Calculated properties

When wurtzite GaN with Lu on 8.33% of the cation sites ((0001) film at -3% biaxial strain, one quasi-random Ga44Lu4N48 cell) is calculated with r2SCAN+rVV10 (remark: not checked against measurements), the a lattice parameter is 3.125 Å and the lattice constant c is 5.304 Å.
We ran GGA-PBEsol on wurtzite-type Al₀.₇₅Sc₀.₂₅N with boron substituted on 8.33% of the cation sites ((0001) film, +2% epitaxial strain, one Al₃₂Sc₁₂B₄N₄₈ SQS supercell) (remark: not checked against measurements) and found that its a lattice parameter is 3.275 Å and its lattice constant c is 4.833 Å.
We ran LDA on Ga₀.₇₅Sc₀.₂₅N with 4.17% cation-site In doping in the layered-hexagonal (h-BN-type) phase, layers held planar (unstressed, disorder represented by a single Ga₃₄Sc₁₂In₂N₄₈ quasirandom cell) (remark: not checked against measurements) and found that its a lattice parameter is 3.403 Å and its lattice constant c is 4.544 Å.
When HfO₂ (polar orthorhombic, No. 29) doped with Y and Ta on 6.25% and 6.25% of the cation sites respectively ((001) film, -2% epitaxial strain, one Hf₂₈Y₂Ta₂O₆₄ SQS supercell) is calculated with r2SCAN+rVV10 (remark: not checked against measurements), the a lattice parameter is 5.134 Å, the cell length b is 4.929 Å and the lattice constant c is 5.125 Å.
We ran GGA-PBEsol on wurtzite GaN with Ca on 8.33% of the cation sites and Sn on 8.33% of the cation sites (stress-free, one quasi-random Ga40Ca4Sn4N48 cell) (remark: not checked against measurements) and found that its a lattice parameter is 3.257 Å and its lattice constant c is 5.267 Å.
We ran LDA on rocksalt-structured GaN with substitutional Er at a cation fraction of 4.17% (unstressed, disorder represented by a single Ga₄₆Er₂N₄₈ quasirandom cell) (remark: not checked against measurements) and found that its a lattice parameter is 4.215 Å.
We ran GGA-PBEsol on wurtzite AlN with Sr on 8.33% of the cation sites and Sn on 8.33% of the cation sites (stress-free, one quasi-random Al40Sr4Sn4N48 cell) (remark: not checked against measurements) and found that its a lattice parameter is 3.212 Å and its lattice constant c is 5.137 Å.
We ran r2SCAN+rVV10 on layered hexagonal (held flat) Al0.75Sc0.25N with In on 8.33% of the cation sites (stress-free, one quasi-random Al32Sc12In4N48 cell) (remark: not checked against measurements) and found that its a lattice parameter is 3.431 Å and its lattice constant c is 4.322 Å.
When SrCu₂Sb₂ in P4/nmm is calculated with r²SCAN, the unit-cell parameter a is 4.562 Å and the lattice parameter c is 10.773 Å. When it is measured, a = 4.516, c = 10.901 Å (CaBe2Ge2-type tetragonal, 300 K, powder XRD).
We ran GGA-PBEsol on rutile TiO₂ with 1 Ti replaced by Zr in a supercell of 8 formula units ((110) film at +2% biaxial strain, space group Cm, the ideal rutile cell's axes a ≤ b) (remark: not checked against measurements; for one orientation of the dopants) and found that its unit cell parameter a is 4.657 Å, its unit-cell dimension b is 4.657 Å, its lattice parameter c is 3.040 Å, its V_f.u. is 32.94 Å^3 and its max(abs(α − 90°), abs(β − 90°), abs(γ − 90°)) is 2.5 deg.
We ran r²SCAN on polar orthorhombic (Pca21) ZrO2 with La on 3.12% of the cation sites and Cl on 1.56% of the anion sites (stress-free, one quasi-random Zr31LaO63Cl cell) (remark: not checked against measurements) and found that its a lattice parameter is 5.321 Å, its cell length b is 5.110 Å and its lattice constant c is 5.129 Å.
We ran GGA-PBEsol on zincblende AlN with 4.17% of the cations replaced by Hf and 4.17% of the anions by C (unstressed, disorder represented by a single Al₄₆Hf₂C₂N₄₆ quasirandom cell) (remark: not checked against measurements) and found that its a lattice parameter is 4.408 Å.
When Zn/Ti co-substituted wurtzite AlN with cation-site fractions of 16.7% Zn and 16.7% Ti ((0001) film, -3% epitaxial strain, one Al₃₂Zn₈Ti₈N₄₈ SQS supercell) is calculated with LDA (remark: not checked against measurements), the a lattice parameter is 3.048 Å and the lattice constant c is 5.110 Å.
When Hg3NbF6 in P-31m is calculated with r²SCAN (remark: without dispersion, so weakly bound layers or chains may lie too far apart), the unit-cell parameter a is 5.111 Å and the lattice parameter c is 7.505 Å.
We ran HSE06 on wurtzite AlN with La on 16.7% of the cation sites, with the dopants filling adjacent basal planes in turn (stress-free, Al40La8N48 cell) (remark: not checked against measurements) and found that its a lattice parameter is 3.227 Å and its lattice constant c is 5.278 Å.
When 1T-CoTe₂ is calculated with r²SCAN (remark: without dispersion, so weakly bound layers or chains may lie too far apart), the unit-cell parameter a is 3.763 Å and the lattice parameter c is 5.673 Å. Measurements on it find a = 3.79, c = 5.41 Å (CdI2 type (C6)).
When rocksalt-structured AlN with substitutional Hf (12.5% of cation sites) and charge-compensating cation vacancies (4.17% of cation sites) (unstressed, disorder represented by a single Al₄₀Hf₆N₄₈ quasirandom cell) is calculated with r2SCAN+rVV10 (remark: not checked against measurements), the a lattice parameter is 4.127 Å.
When the rock-salt phase of Al₀.₆₇Sc₀.₃₃N containing 12.5 at.% Be (cation basis) with a compensating N-site vacancy fraction of 4.17% (unstressed, disorder represented by a single Al₂₆Sc₁₆Be₆N₄₆ quasirandom cell) is calculated with GGA-PBEsol (remark: not checked against measurements), the a lattice parameter is 4.221 Å.
We ran LDA on rutile TiO2 with 1 Mg for Ti and 2 Ta for Ti in 8 formula units (lowest arrangement found, stress-free, space group Imm2, the ideal rutile cell's axes a ≤ b) (remark: not checked against measurements) and found that its unit cell parameter a is 4.603 Å, its unit-cell dimension b is 4.603 Å, its lattice parameter c is 2.967 Å, its V_f.u. is 31.43 Å^3 and its max(abs(α − 90°), abs(β − 90°), abs(γ − 90°)) is 0.1 deg.
We ran GGA-PBEsol on Zn/Zr co-substituted wurtzite AlN with cation-site fractions of 16.7% Zn and 16.7% Zr ((0001) film, +1% epitaxial strain, one Al₃₂Zn₈Zr₈N₄₈ SQS supercell) (remark: not checked against measurements) and found that its a lattice parameter is 3.257 Å and its lattice constant c is 5.003 Å.
When polar orthorhombic (Pca21) HfO₂ (-2% biaxial strain in the (001) plane of the film) is calculated with LDA (remark: not checked against measurements), the a lattice parameter is 5.079 Å, the cell length b is 4.878 Å and the lattice constant c is 5.070 Å.
We ran LDA on the rutile polymorph of TiO₂ ((111) film strained 25% of the way to the lattice of RhO2, space group Cmmm, the ideal rutile cell's axes a ≤ b) (remark: not checked against measurements) and found that its unit cell parameter a is 4.535 Å, its unit-cell dimension b is 4.535 Å, its lattice parameter c is 2.927 Å, its V_f.u. is 30.10 Å^3 and its max(abs(α − 90°), abs(β − 90°), abs(γ − 90°)) is 0.4 deg.
We ran LDA on rocksalt-structured Al₀.₆₇Sc₀.₃₃N with substitutional Ti (18.8% of cation sites) and charge-compensating cation vacancies (6.25% of cation sites) (unstressed, disorder represented by a single Al₂₀Sc₁₆Ti₉N₄₈ quasirandom cell) (remark: not checked against measurements) and found that its a lattice parameter is 4.212 Å.
When Sc/F co-substituted polar orthorhombic ZrO₂, Sc at 3.12% of the cation sublattice and F at 1.56% of the anion sublattice (unstressed, disorder represented by a single Zr₃₁ScO₆₃F quasirandom cell) is calculated with GGA-PBEsol (remark: not checked against measurements), the a lattice parameter is 5.255 Å, the cell length b is 5.049 Å and the lattice constant c is 5.073 Å.
When Li2AgPb in F-43m is calculated with GGA-PBEsol, the unit-cell parameter a is 6.635 Å. In the lab, Li2AgPb (F-43m) shows a = 6.678 Å (Li2EX series).
We ran r2SCAN+rVV10 on layered hexagonal GaN (layers constrained to be planar) co-doped with 8.33% Mg on the cation sublattice and 8.33% O on the anion sublattice (unstressed, disorder represented by a single Ga₄₄Mg₄N₄₄O₄ quasirandom cell) (remark: not checked against measurements) and found that its a lattice parameter is 3.322 Å and its lattice constant c is 4.645 Å.
We ran r²SCAN on LiRuGa2 in Fm-3m and found that its unit-cell parameter a is 6.001 Å. In experiments on LiRuGa2 (Fm-3m), a = 6.077 Å (diffraction).
We ran r²SCAN on Ti₂PbC MAX phase and found that its unit-cell parameter a is 3.215 Å and its lattice parameter c is 13.918 Å. In experiments on it, a = 3.2, c = 13.81 Å (MAX phase).
We ran r2SCAN+rVV10 on Al₀.₈₃Sc₀.₁₇N with 16.7% cation-site Gd doping in the layered-hexagonal (h-BN-type) phase, layers held planar (unstressed, disorder represented by a single Al₃₂Sc₈Gd₈N₄₈ quasirandom cell) (remark: not checked against measurements) and found that its a lattice parameter is 3.478 Å and its lattice constant c is 4.464 Å.
We ran GGA-PBEsol on polar orthorhombic (Pca21) HfO2 with N on 3.12% of the anion sites and F on 3.12% of the anion sites (fully relaxed Hf₃₂O₆₀N₂F₂ supercell) (remark: not checked against measurements) and found that its a lattice parameter is 5.229 Å, its cell length b is 5.025 Å and its lattice constant c is 5.058 Å.
When Ti₂AlC in P6₃/mmc is calculated with r²SCAN, the unit-cell parameter a is 3.057 Å and the lattice parameter c is 13.713 Å.
We ran LDA on Al₀.₇₅Sc₀.₂₅N with 16.7% cation-site Ga doping in the layered-hexagonal (h-BN-type) phase, layers held planar (epitaxial constraint: wurtzite-phase (0001), biaxial strain -3%, single quasirandom configuration, Al₂₈Sc₁₂Ga₈N₄₈) (remark: not checked against measurements) and found that its a lattice parameter is 3.111 Å and its lattice constant c is 4.689 Å.